[PET-OMat-S (machine-learned potential)] Mo₆IrPt in Pm3̄, No. 200: G_Hill = 77.78 GPa, E_VRH = 212.0 GPa, elastic tensor component C11 = 390.2 GPa, elastic tensor component C12 = 191.1 GPa, elastic tensor component C44 = 65.90 GPa
[Stillinger-Weber (force field)] ZnCdSeTe in Pmm2, No. 25, -1% [010] uniaxial strain: energy relative to the unstrained structure = 0.555 meV per atom, σ (uniaxial, tension positive) = -0.638 GPa
[PBEsol] PbSi₄C₃Ge₂ in P3m1, No. 156, at the lattice parameters of SnSi₄C₃Ge₂ (remark: doubtful: the k-mesh, or the interpolation on it, may be too coarse): mean NN distance = 2.097 Å, mean bond length between the Pb site and its 10 nearest neighbours = 3.136 Å
[LDA] Li₂MgMn₃O₈ in R3̄m, No. 166: net magnetization = 0.6 μB per atom; vs measured: Li2MgMn3O8 (P4332): net moment 0.643 μB/atom (roughly, at 1.8 K, by magnetisation measurements, on a polycrystal)
[MACE-MPA-0 (machine-learned potential)] Bi₂O₂Se in I4/mmm, No. 139: elastic tensor component C44 = 4.06 GPa
[GFN1-xTB (tight binding)] MoZrS₄ in Cmmm, No. 65, at 2 GPa: mean atomic volume = 21 Å³/atom
[PET-OMAD-S (machine-learned potential)] InBC in P6₃/mmc, No. 194: mean atomic volume = 12 Å³/atom
[PBE] B2NP in R3m, +3% biaxial strain in the (0001) plane: strain component in the direction normal to (0001) = -0.668 %
[PBE] hexagonal-diamond Ge in P63/mmc, +2.4% biaxial strain in the (10-10) plane: lowest Γ-point phonon frequency excluding acoustic modes (imaginary reported as negative) = 54.18 cm^-1
[rev-vdW-DF2] HfVS₄ in P3̄m1, No. 164: maximum site-projected spin moment = 1.078 Bohr magnetons
[PBE+D3(BJ)] MoReSe₄ in P6̄m2, No. 187: mean density of states in a window of roughly ±0.2 eV centred on EF = 0.562 states/eV per atom, spin polarization ratio near the Fermi energy = 5.84 %, maximum site-projected spin moment = 0.185 Bohr magnetons
[optB88-vdW] Fe₅Pd₄Pt in P4/mmm, No. 123: mean density of states in a window of roughly ±0.2 eV centred on EF = 0.647 states/eV per atom, spin polarization ratio near the Fermi energy = -57.27 %, maximum site-projected spin moment = 2.879 Bohr magnetons
[PET-OMat-S (machine-learned potential)] ZrTaC2 in R-3m, +2.4% uniaxial strain along [0001], other dimensions held: energy relative to the unstrained structure = 10.06 meV per atom, σ (uniaxial, tension positive) = 10.85 GPa
[r2SCAN] PtO in P4₂/mmc, No. 131: lowest Γ-point phonon frequency excluding acoustic modes (imaginary reported as negative) = 136.0 cm^-1
[LDA] MgHgSeTe in R3m: me* = 0.04 mₑ
[rSCAN] InGaSTe in Pmn21, +3% uniaxial strain along [100] (remark: doubtful): calculated electronic band gap = 1.0 eV
[PBE+U] Bi₅FeTi₃O₁₅ in Cm, No. 8: formation enthalpy = -2.3 eV/atom
[PET-MAD-S 1.6+D3(BJ) (machine-learned potential)] SnSSe in C2/m, No. 12: formation enthalpy = -0.5 eV/atom
[r²SCAN+rVV10] NbWS₃Se in P3m1, No. 156: mean density of states in a window of roughly ±0.2 eV centred on EF = 0.442 states/eV per atom
[r2SCAN] ZrTi3Si2Ge2 in Pmm2, at 8 GPa: mean density of states in a window of roughly ±0.2 eV centred on EF = 0.500 states/eV per atom
[PBE] YFe₈Al₄ in I4/mmm, No. 139: maximum site-projected spin moment = 2.210 Bohr magnetons
[WC] Ga2NP in P3m1, -1.2% uniaxial strain along [0001]: mean density of states in a window of roughly ±0.2 eV centred on EF = 0.078 states/eV per atom
[PBE] SnSb in P6₃/mmc, No. 194: calculated electronic band gap = 0.0 eV; vs measured: SnSb (phase not stated): band gap 0 eV (a metal, no gap)
[LDA] Sn2SSe in Amm2: calculated Eg (direct) = 0.423 eV